DFT results

When Ni3PdSi4 in Amm2, #38 is calculated with SevenNet-0 (machine-learned potential), the energy of formation is -0.45 eV per atom.

We ran r²SCAN on In4BP2Sb3 in R3m, #160 and found that its lowest optical phonon at the zone centre (negative if imaginary) is 27.27 cm⁻¹.

We ran GGA-PBEsol on Rb2AuAs in Cmcm and found that its bulk modulus is 20 GPa.

When CdMgSe2 in Pmc2_1, #26 is calculated with GGA-PBEsol, the lowest optical phonon at the zone centre (negative if imaginary) is 33.69 cm⁻¹, the mean lattice thermal conductivity at 300 K is 5.016 W/(m K) and the mean lattice thermal conductivity at 300 K with a single isotope of each element is 5.146 W/(m K).

When ZnMgGe2P4 in I-4, #82 (at the lattice parameters of MgCdGe2P4) is calculated with GGA-PBEsol (remark: without LO-TO splitting), the top optical phonon is 366 cm⁻¹.

We ran GGA-PBEsol on ZnCd3STe3 in R3m and found that its calculated smallest direct gap is 0.261 eV.

When Mn2AlB2 MAB phase in Cmmm (+2% uniaxial strain along [100]) is calculated with PBEsol+DMFT, the calculated band gap is 0.00 eV. When unstrained Mn2AlB2 (Cmmm) is measured, the band gap is 0 eV (metallic, no gap).

We ran EAM (force field) on AlMo5 in Cmmm and found that its shear modulus (Hill average) is 91.72 GPa, its Young's modulus (Hill average) is 237.2 GPa, its Poisson's ratio (Hill average) is 0.293, its longitudinal speed of sound in a polycrystal is 5.972 km/s, its transverse speed of sound in a polycrystal is 3.231 km/s and its elastic Debye temperature is 426.4 K.

We ran GGA-PBEsol on AlNbO4 in P2/c (remark: doubtful) and found that its hole mass (harmonic mean over directions) is 2.079 m_e.

When MoTiSi2C4 in P3m1, #156 (external pressure of 4 GPa) is calculated with GGA-PBEsol, the volume is 11.3 Å³ per atom.

When In2CdO4 in P-42m, #111 is calculated with HSE, the volume is 17.5 Å³ per atom. When In2CdO4 (Fd-3m) is measured, the volume is 13.75 Å³/atom (diffraction).

We ran MACE-MPA-0 (machine-learned potential) on rutile MoO2 in P42/mnm (remark: without LO-TO splitting) and found that its top optical phonon is 602 cm⁻¹. In the lab, MoO2 (monoclinic, P21/c) shows a highest zone-centre phonon of 740 cm⁻¹ (film, Raman spectroscopy).

When 2H-AlCuO2 in P6_3/mmc, #194 (external pressure of 4 GPa) is calculated with SCAN, the calculated smallest direct gap is 2.792 eV.

We ran GGA-PBEsol on Cu3AuCa2 in Cm, #8 and found that its energy of formation is -0.27 eV per atom.

When MgAlIn2 in I-4m2 (+1.5% biaxial strain in the (001) plane) is calculated with LAK, the volume is 23.0 Å³ per atom.

We ran HISS on Al2Cu2TeSeS2 in P1, #1 and found that its volume is 21.3 Å³ per atom.

When delafossite InAgO2 in R-3m, #166 is calculated with RS-DDH, the calculated band gap is 1.95 eV. In the lab, it shows an optical gap of 2.1 eV (from a Tauc plot, at an unstated temperature, by diffuse reflectance, on a powder).

We ran r²SCAN on Cd2SnRb2Te4 in C2/m, #12 (remark: without LO-TO splitting) and found that its top optical phonon is 162 cm⁻¹.

When CaCs2Te2 in Ibam, #72 is calculated with PET-OMat-S (machine-learned potential), the energy of formation is -1.28 eV per atom.

When CrFeCoSi in F-43m is calculated with r²SCAN, the lowest optical phonon at the zone centre (negative if imaginary) is 273.1 cm⁻¹.

We ran GGA-PBEsol on PtMo5 in Cmmm, #65 (at the lattice parameters of V5Pt) and found that its density of states within about 0.2 eV of the Fermi level is 0.953 states/eV per atom, its Drude plasma energy (mean over directions) is 5.769 eV and its resistivity times mean free path, ρλ (mean over directions) is 7.220 10⁻¹⁶ Ω m².

We ran GGA-PBEsol on HfW in P21/m and found that its resistivity at 300 K is 26.6 μΩ cm.

When HgCd4S3Te2 in R3m, #160 (+4.5% shear deformation between [11-20] and [1-100]) is calculated with HISS, the calculated band gap is 0.52 eV.

We ran PET-MAD-S 1.6+D3(BJ) (machine-learned potential) on Ra2NaO6Br in Fm-3m, #225 (biaxially strained by -1% in the (001) plane) and found that its lowest optical phonon at the zone centre (negative if imaginary) is 81.77 cm⁻¹.

When hexagonal SnTi3 is calculated with r²SCAN, the volume is 17.8 Å³ per atom.

When Li2CrOF5 in Cm is calculated with PBEsol+SOC, the net moment is 0.11 μB per atom.

We ran LDA on ferroelectric TaLiO3 (+3% [0001] uniaxial strain) and found that its volume is 10.3 Å³ per atom. In the lab, unstrained TaLiO3 (R3c) shows a volume of 10.56 Å³/atom (diffraction).

We ran GGA-PBEsol on ZnBa2TeO6 in Fm-3m, #225 and found that its bulk modulus is 132 GPa. In the lab, ZnBa2TeO6 (12-layer polytype, R-3m) shows a bulk modulus of 108 GPa (powder, synchrotron X-ray diffraction in a diamond anvil cell with neon).

When Ag3PO4 in P-3m1, #164 (+1% [11-20] uniaxial strain) is calculated with PET-OMAD-S (machine-learned potential), the lowest optical phonon at the zone centre (negative if imaginary) is 49.10 cm⁻¹.

When AgAlSe2 in P3m1 is calculated with PBEsol+D3(BJ), the volume is 20.2 Å³ per atom. As measured, AgAlSe2 (I-42d) has a volume of 23.83 Å³/atom (diffraction).

We ran r²SCAN on AgLaBaS3 in Cmcm, #63 and found that its mean electron mass is 0.82 electron masses.

We ran BEEF-vdW on NiRuTa2 in P4/mmm, #123 and found that its energy of formation is -0.22 eV per atom.